Simulation summary

Formula	Symmetry	System	Method	Remark	Result	measured
In$_{2}$GaAl$_{2}$As$_{5}$	I$\bar{4}$m2, No. 119	in the In$_{2}$GaAl$_{2}$P$_{5}$ lattice	r²SCAN	-	calculated E$_{gap}$ 1.5 eV	-
ZnGeS2	P3m1	-	rev-vdW-DF2	without LO-TO splitting	highest-frequency Γ mode without LO–TO splitting 326 cm^-1	-
PbMnBr$_{2}$I$_{2}$	C2/m, No. 12	in the PbCdBr$_{2}$I$_{2}$ lattice	r²SCAN+rVV10	-	max. atomic spin moment m$_{s}$ 4.608 μ_B	-
Ga$_{4}$AlSb$_{5}$	I$\bar{4}$, No. 82	-	LDA	doubtful: it includes the strain energy of another functional's geometry	formation energy per atom -0.1 eV per atom	-
Ti2TaAl	Fm-3m	-	MACE-MPA-0 (machine-learned potential)	-	polycrystalline shear modulus in the Voigt-Reuss-Hill approximation 69.38 GPa; polycrystalline Young's modulus (Hill) 181.5 GPa; elastic stiffness constant C$_{11}$ 209.2 GPa; elastic stiffness constant C$_{12}$ 132.0 GPa; elastic stiffness constant C$_{44}$ 102.6 GPa; isotropic Poisson ratio (VRH) 0.308	-
CaIrB	P$\bar{6}$m2, No. 187	-	LDA (VWN)	-	DOS within ~0.2 eV of E$_{F}$ 0.343 states/eV per atom; average Fermi velocity 5.437 10⁵ m/s	-
D022 niobium trialuminide	-	under biaxial strain of -2.4% in the (110) plane	GGA-PBEsol	-	frequency of the lowest Γ-point optical mode (negative values denote imaginary frequencies) 186.7 cm^-1	-
Nb4V2C3	P31m	-	GGA-PBEsol	-	atomic volume 13 Å^3/atom	-
LiCaZrAu	F-43m	-	GGA-PBEsol	-	frequency of the lowest Γ-point optical mode (negative values denote imaginary frequencies) 83.17 cm^-1	-
Zr$_{2}$TaCN	C2, No. 5	-	HSE	-	DOS within ~0.2 eV of E$_{F}$ 0.249 states/eV per atom	-
Cu$_{4}$As	I4/m, No. 87	-	HSE	without LO-TO splitting	highest-frequency Γ mode without LO–TO splitting 193 cm^-1	-
Be$_{2}$SnSiP$_{4}$	I$\bar{4}$, No. 82	under biaxial strain of +2% in the (001) plane	GGA-PBEsol	-	frequency of the lowest Γ-point optical mode (negative values denote imaginary frequencies) 129.7 cm^-1	-
SnGeSi	C2/m, No. 12	under biaxial strain of -1.6% in the (100) plane	HSE	-	calculated E$_{g}$^dir 0.913 eV; E$_{strained}$ − E$_{unstrained}$ 6.323 meV per atom; mean in-plane normal stress in the tension-positive convention -2.532 GPa	-
SrCaNCl	R3m	-	GGA-PBEsol	-	atomic volume 20 Å^3/atom	-
Na2PtS2	Immm	-	WC	without LO-TO splitting	highest-frequency Γ mode without LO–TO splitting 352 cm^-1	-
Ti5Co	Cmmm	-	MACE-MPA-0 (machine-learned potential)	-	frequency of the lowest Γ-point optical mode (negative values denote imaginary frequencies) 74.99 cm^-1	-
BaCaZn$_{2}$Ag$_{2}$	P$\bar{3}$m1, No. 164	-	GGA-PBEsol	-	DOS within ~0.2 eV of E$_{F}$ 0.612 states/eV per atom; polycrystalline shear modulus in the Voigt-Reuss-Hill approximation 13.97 GPa; polycrystalline Young's modulus (Hill) 37.75 GPa; elastic stiffness constant C$_{11}$ 72.58 GPa; elastic stiffness constant C$_{12}$ 39.97 GPa; elastic stiffness constant C$_{13}$ 30.59 GPa	-
Ga$_{3}$Al$_{3}$P$_{4}$Bi$_{2}$	Pmm2, No. 25	-	GGA-PBEsol	-	frequency of the lowest Γ-point optical mode (negative values denote imaginary frequencies) 19.16 cm^-1; direction-averaged lattice contribution to the thermal conductivity at 300 K 11.91 W/(m·K); average κ$_{L}$ at 300 K (isotopically pure) 11.98 W/(m·K)	-
N (elemental nitrogen)	C222$_{1}$, No. 20	under 2 GPa pressure	r²SCAN+D3(BJ)	doubtful: two programs disagree under rVV10	frequency of the lowest Γ-point optical mode (negative values denote imaginary frequencies) 72.58 cm^-1	-
Na$_{3}$SbS$_{4}$ (sodium tetrathioantimonate)	I$\bar{4}$3m, No. 217	-	HSE	-	calculated E$_{g}$^dir 3.249 eV	-
NaTlS$_{5}$	Cm, No. 8	-	GGA-PBEsol	-	calculated E$_{gap}$ 1.1 eV	-
Ge$_{3}$Si$_{7}$	I$\bar{4}$m2, No. 119	-	GFN1-xTB (tight binding)	without LO-TO splitting	highest-frequency Γ mode without LO–TO splitting 438 cm^-1	Ge3Si7 (alloy, Fd-3m): highest zone-centre phonon 499 cm⁻¹ (film, Raman)
cristobalite-type boron arsenate	I$\bar{4}$, No. 82	under biaxial strain of -2.4% in the (110) plane	evGW0@r²SCAN	-	calculated E$_{g}$^dir 8.742 eV	-
CdSiF$_{6}$	R$\bar{3}$, No. 148	under biaxial strain of -1% in the (10$\bar{1}$0) plane	GGA-PBEsol	-	E$_{strained}$ − E$_{unstrained}$ 0.522 meV per atom; mean in-plane normal stress in the tension-positive convention -0.657 GPa	-
MnP-type PtGe	Pnma	+1.5% biaxial strain in the (001) plane	PET-OMat-S (machine-learned potential)	-	E$_{strained}$ − E$_{unstrained}$ 4.621 meV per atom; mean in-plane normal stress in the tension-positive convention 2.793 GPa	-
Ga$_{2}$SeS	Pmn2$_{1}$, No. 31	-	HSE	-	calculated E$_{gap}$ 2.3 eV	-
Bi$_{2}$OSe$_{2}$	C2/m, No. 12	-	SevenNet-0+D3(BJ) (machine-learned potential)	-	atomic volume 23 Å^3/atom	-
CaMg3C6	Pm	-	PBEsol+D3(BJ)	-	reciprocal of the direction-averaged inverse hole effective mass 1.417 m₀	-
Sc$_{5}$GaN$_{6}$	P2/m, No. 10	-	HSE	-	atomic volume 11 Å^3/atom	-
Cs2TlVSe4	I-42m	-1.5% uniaxial strain along [110]	MACE-MPA-0+D3(BJ) (machine-learned potential)	-	E$_{strained}$ − E$_{unstrained}$ 0.156 meV per atom; uniaxial tensile stress (negative in compression) -0.094 GPa	-
Al2B2P3As	P3m1	+3% shear strain between [0001] and [11-20]	r²SCAN	-	calculated E$_{gap}$ 0.3 eV	-
Ni$_{2}$Ga$_{2}$Al	P$\bar{3}$m1, No. 164	under biaxial strain of +0.5% in the (0001) plane	optB86b-vdW	-	atomic volume 14 Å^3/atom	-